Ti₄Co₂AuIn₄ in P2/m by BEEF-vdW -> volume 18 Å³ per atom
triclinic CuWO₄ in P1̄, -1.2% biaxial strain in the (001) plane by r2SCAN meta-GGA -> volume 11 Å³ per atom [experiment: unstrained CuWO4 (P-1): volume 11.02 Å³/atom (diffraction)]
C46H44N6O2 in P-1 by SevenNet-0+D3(BJ) (machine-learned potential) -> volume 9 Å³ per atom [experiment: volume 9.35 Å³/atom (100 K, diffraction)]
LaTeSe₂O in P4/nmm by DFT (PBEsol) -> volume 23 Å³ per atom
α-KrF₂ in I4/mmm, at 2 GPa by rVV10 -> volume 17 Å³ per atom
Ir₄HgGa₃ in P4/mmm by DFT-LDA -> volume 14 Å³ per atom
Mg2LaBiO6 in R3, R3 order with 25% unlike pairs by MACE-MPA-0 (machine-learned potential) -> volume 13 Å³ per atom
Ca₂Ir₄ZnGa₃ in P4̄m2 by r2SCAN meta-GGA -> volume 18 Å³ per atom